We ran DFT (PBEsol) on LuCrRh6 [P4/mmm] and found that its bulk modulus is 235 GPa.
We ran r2SCAN meta-GGA on Ta3WCN2 [Imm2, no. 44] and found that its reflectance at 589 nm is 55.94 %, its refractive index at 589 nm is 3.909 and its refractive index at 193 nm is 2.107.
We ran r2SCAN meta-GGA on tetragonal calcium titanium oxide (shear strain of +0.75% between the [100] and [001] directions) and found that its energy relative to the unstrained cell is 0.221 meV/atom and its shear stress is 0.874 GPa.
We ran DFT (PBEsol) on TiTaFeCo [F-43m, no. 216] and found that its volume is 13.3 Å³ per atom.
We ran PBE0 on HgS (mercuric sulfide) [R3m, no. 160] (constrained to the CdS lattice) and found that its calculated smallest direct gap is 1.023 eV. In experiments on unstrained HgS (P3121), the band gap is 2.0 eV (red form).
We ran DFT (PBEsol) on UCdO4 [Cmmm, no. 65] (ε_[001] = +1.6%, uniaxial) and found that its energy relative to the unstrained cell is 2.789 meV/atom and its uniaxial stress, positive in tension is 3.978 GPa.
We ran DFT (PBEsol) on FeCoCl3I [P1, no. 1] (constrained to the CuCoCl3I lattice) and found that its mean distance to the nearest neighbour is 2.278 Å and its mean distance from the Fe site to its 4 nearest neighbours is 2.320 Å.
When Mn5Co [Pmmm, no. 47] is calculated with MEAM (force field), the volume is 12.2 Å³ per atom.
When ScAlSi2 [P-3m1] is calculated with HSE06 hybrid DFT, the energy of formation is -0.36 eV per atom.
We ran PET-OMat-S (machine-learned potential) on Ni3CdAl2 [P4/mmm, no. 123] and found that its energy of formation is -0.45 eV per atom.
We ran DFT (PBEsol) on SrCaCoMoO6 [I-4, no. 82] (remark: doubtful: two programs disagree under PBEsol) and found that its spin polarisation near the Fermi level is -69.71 %.
When TiAl3-type VPt3 (ferromagnetic order) is calculated with TM (remark: doubtful: it includes the strain energy of another functional's geometry), the energy of formation is -0.46 eV per atom. Measurements on VPt3 (I4/mmm) find a formation enthalpy of -110 kJ/mol, or -0.284 eV/atom (direct synthesis calorimetry at 1473 K).